Computed values

PET-MAD-S 1.6 (machine-learned potential) predicts that Br6CdPbRb2 (space group P4/mmm, no. 123) has an elastic stiffness coefficient c44 of 5.25 GPa.
r²SCAN predicts that Cd2SSe (space group I212121, no. 24) (+2% biaxial strain in (001), no Poisson relaxation) has a calculated direct band gap of 1.108 eV.
TPSS predicts that As2BaNi2O8 (space group R-3, no. 148) has a hole effective mass (harmonic mean over directions) of 6.055 m0 and a largest atomic spin magnetic moment of 1.585 μB. As measured, it has an ordered moment of 2 μB (for Ni, 4.2 K, neutron diffraction).
PET-OMat-S (machine-learned potential) gives L10 FeNi (space group P4/mmm, no. 123) (remark: without LO-TO splitting) a highest Γ-point phonon frequency of 283 cm^-1.
PET-OMAD-S (machine-learned potential) predicts that cadmium(II) selenide (CdSe) (space group P63/mmc, no. 194) (same cell size and shape as CdS) has a compression modulus of 120 GPa. Experiment gives unstrained CdSe (wurtzite, P63mc) a bulk modulus of 53 GPa.
GGA-PBE predicts that full-Heusler AlFe2Nb (remark: without LO-TO splitting) has a highest Γ-point phonon frequency of 333 cm^-1.
HSE06@PBE gives LuNbP2I2 (space group Pm) a calculated direct band gap of 1.967 eV.
GGA-PBEsol gives hafnium titanate (HfTiO4) (space group P-3m1, no. 164) a mass density of 2.963 g cm⁻³, a mean nearest-neighbour distance of 1.845 Å, a length of lattice vector a of 6.113 Å, a unit cell dimension c of 20.12 Å and a mean distance between the hafnium site and the 4 closest atoms of 1.939 Å. Experiment gives HfTiO4 (Pbcn) a density of 7.21 g/cm³.